Computed values

* GaV$_{6}$Si in Pm$\bar{3}$, no. 200: DFT-PBEsol lattice constant a 4.702 Å
* khatyrkite (CuAl$_{2}$), (101) slab, 7.6 Å film: PET-OMAD-S (machine-learned potential) surface energy 1.23 J/m²
* PbICl, two-dimensional crystal: MACE-MPA-0 (machine-learned potential) (remark: doubtful: the cell and its end members may not have kept one structure) energy of mixing from PbI2 and PbCl2 as such sheets 2.399 meV/atom
* WMo$_{2}$S$_{3}$Te$_{3}$, two-dimensional crystal: DFT-HSE06 calculated band gap 1.49 eV
* Zn$_{4}$Li$_{4}$AsP$_{3}$ in P$\bar{4}$3m, no. 215: DFT-PBEsol bulk modulus 68 GPa
* rhombohedral BN, two-dimensional crystal, 1 layer: DFT (LDA) calculated smallest direct gap 4.598 eV [experiment: BN (hexagonal (layered), P63/mmc): smallest direct gap 6.42 eV (film, 300 K, photocurrent excitation spectroscopy)]
* WTi(010) surface in Cmmm, no. 65, 11.3 Å film: EAM (force field) surface energy 1.93 J/m²
* chalcopyrite Ga$_{2}$PAs(110) surface, 9.8 Å film: HSE06@PBE ionization potential 5.50 eV
* Tl$_{2}$Hf$_{3}$Mg$_{3}$ in Amm2, no. 38, neutral missing thallium atom (VTl) (site 1 of 2), 32-atom cell, from the pure elements: DFT (LDA) defect formation energy 2.61 eV
* Nb$_{3}$TaC$_{4}$ in Pm$\bar{3}$m, no. 221, neutral missing niobium atom (VNb), 32-atom cell, from the pure elements: SevenNet-0 (machine-learned potential) defect formation energy 3.53 eV
* Ca$_{2}$P(11$\bar{2}$0) surface in R$\bar{3}$m, no. 166, 6.2 Å film: DFT-r2SCAN (remark: doubtful: it includes the strain energy of another functional's geometry) surface energy 0.74 J/m²
* CdPbSSe(11$\bar{2}$0) surface in R3m, no. 160, 4.1 Å film: DFT-PBE calculated band gap 1.94 eV